Computed values

CuSiSbS (#160) / TASK / reciprocal of the direction-averaged inverse hole effective mass: 0.336 mₑ
PdMo4Si5 (#123) / PBEsol / density of states N(E) averaged over approximately E_F ± 0.2 eV: 0.793 states/eV per atom
RbClF2 (R-3m) / PBEsol / ε_s: 6
magnesium aluminate spinel (#227) / r2SCAN / volume per atom: 9 Å^3/atom; vs measured: volume = 9.87 Å³/atom (diffraction)
Ba3SrC8 (C2), +3.6% shear strain between [100] and [010] / PET-OMAD-S+D3(BJ) (machine-learned potential) / strain-induced change in total energy: 2.819 meV per atom / shear stress component: 1.155 GPa
Zr2O (#164) / LDA / density of states N(E) averaged over approximately E_F ± 0.2 eV: 0.330 states/eV per atom / average Fermi velocity: 4.684 10⁵ m/s
Cd3ZnTe4 (Amm2) / HSE06 / first-shell Te bond distance (max.): 2.853 Å
ordered Rb0.5K0.5NaSe0.25S0.75 (#107) / r2SCAN / maximum zone-centre vibrational frequency of the computational cell: 235.4 cm^-1 / enthalpy of mixing ΔH_mix from the P4mm end members RbKNa2Se2 and RbKNa2S2: 4.189 meV per atom
Be4Se3O (#215), [110] axis strained uniaxially by +1% / LDA / ε_s: 10
AgRh2Ru3 (#156) / r2SCAN+rVV10 / volume per atom: 14 Å^3/atom
Al6InP7 (#44) / HSE06 (remark: doubtful) / average electron effective mass: 0.33 mₑ
RuMo2Ti (#139), keeping the TiTa2Ru lattice / r2SCAN / average nearest-neighbor distance: 2.728 Å / avg. NN distance at the Mo site (14 neighbors): 2.950 Å
Ca5AsP7 (Cm) / r2SCAN / average electron effective mass: 0.48 mₑ
K4GaBr5 (I4), +3% biaxial strain in the (001) plane, other dimensions held / r2SCAN / lowest q = 0 optical phonon frequency ν_opt (minus sign if imaginary): 21.66 cm^-1 / average high-frequency dielectric constant: 2.757 / mean long-wavelength refractive index: 1.661 / refractive index difference n_e − n_o: 0.018
Zn2SnSiN4 (I-4), -1% biaxial strain in the (001) plane / LDA / volume per atom: 11 Å^3/atom
GaAl2P2As (I-4m2) / GFN1-xTB (tight binding) / volume per atom: 22 Å^3/atom
CoPtIrTi (#47) / PBEsol / ΔE_f: -0.7 eV atom⁻¹
KNaSe (#129) / rMS-RPBEl / calculated direct band gap: 2.071 eV
Ba3SSe2 (#71) / r2SCAN-L / reciprocal of the direction-averaged inverse hole effective mass: 0.594 mₑ
ordered Cs0.25Rb0.5K0.25H (#123), -1.5% isotropic strain within the (001) plane / revTPSS / strain-induced change in total energy: 1.308 meV per atom / ⟨σ_∥⟩ (tension positive): -0.476 GPa
Zn3BeS4 (#115) / PBEsol / volume per atom: 18 Å^3/atom
AuAsTe4 (C2/m), at 4.5 GPa / HSE06 / density of states N(E) averaged over approximately E_F ± 0.2 eV: 0.429 states/eV per atom
ordered GaP0.6As0.4 (#44) / PET-MAD-S 1.6+D3(BJ) (machine-learned potential) / compression modulus: 74 GPa
Al2Ag2Mg (#12) / r2SCAN+SOC / volume per atom: 17 Å^3/atom